formula  symmetry  system  experiment  method  remark  result
Pt8Ge3Si5  Pm  neutral Ge vacancy (next to 1 Ge, 6 Pt and 1 Si), 32-atom cell, from the pure elements  -  DFT-r2SCAN  doubtful  E$_{form}$ 0.39 eV
LiY3S3Se2  P-62m  -  -  SCAN  -  average volume per atom 34.4 A^3/atom
Cd1 Mg1 Sc1 Sr1  P4mm  (110) surface plane, 10.4 Å thick layer  -  PW91  -  calculated band-gap energy 0.00 eV
O6 Pb2 Sn1 Ti1  Amm2  (010) surface plane, 12.0 Å thick layer  -  DFT (LDA)  doubtful: it includes the strain energy of another functional's geometry  surface energy γ 0.85 J m-2
ordered In$_{0.8}$Ga$_{0.2}$As$_{0.4}$Sb$_{0.6}$  Cm  point defect Al$_{\mathrm{In}}$ (site 3 of 4), 1/12 substitution  -  DFT-PBEsol  -  substitution energy E$_{sub}$ -0.21 eV
C1 Ge1 Si5 Sn1  P1  point defect V$_{\mathrm{Si}}^{0}$ (site 4 of 5), vs. pure elements, 32 atoms/cell  -  optB88-vdW  doubtful: it includes the strain energy of another functional's geometry  E$_{form}$ -0.02 eV
ordered Zr$_{0.75}$Ti$_{0.25}$PtSi  Pm  -  -  DFT-r2SCAN  -  lattice constant a 6.568 Å; b-axis length 3.882 Å; c 7.515 Å
zinc selenide  I-4m2  -  ZnSe (F-43m): volume = 22.76 Å³/atom (diffraction)  DFT-r2SCAN  -  average volume per atom 22.7 A^3/atom
Ag1 Ge2 In1 O6  R-3  -  -  AM05  doubtful: it includes the strain energy of another functional's geometry  formation energy per atom -1.24 eV per atom
Ga2 In1 O6 Sc1  R3  point defect Sn$_{\mathrm{In}}$, 1/4 substitution  -  DFT-PBEsol  -  calculated widest band gap in the vicinity of the Fermi level 2.584 eV; calculated energy of the lowest unoccupied state relative to the highest occupied state 0.000 eV
half-Heusler yttrium platinum antimonide  -  (110) surface plane, 9.2 Å thick layer  -  DFT-PBE  -  surface energy γ 1.11 J m-2
Ba5 Sn3  Fmmm  point defect Ga$_{\mathrm{Sn}}$ (8-fold site), 1/12 substitution  -  DFT-r2SCAN  doubtful: it includes the strain energy of another functional's geometry  substitution energy E$_{sub}$ 1.56 eV
α-zinc diphosphide  P4$_{3}$2$_{1}$2  (001) surface plane, 18.4 Å thick layer  bulk ZnP2 (P41212): band gap = 2.21 eV (optical spectra)  HSE06@PBE  -  calculated band-gap energy 2.13 eV
hexagonal lithium zinc antimonide  -  -  -  HSE06@PBE  -  calculated E$_{g}$^dir 0.941 eV
wurtzite cadmium sulfide  P6$_{3}$mc  (11-20) surface plane, 4.2 Å thick layer  -  PET-OMat-S (machine-learned potential)  -  surface energy γ 0.27 J m-2
nickel cobalt sulfide  I4$_{1}$/amd  point defect Mg$_{\mathrm{Co}}$, 1/8 substitution  -  DFT (LDA)  -  electronic density of states near the Fermi level (within about 0.4 eV) 0.667 states/eV per atom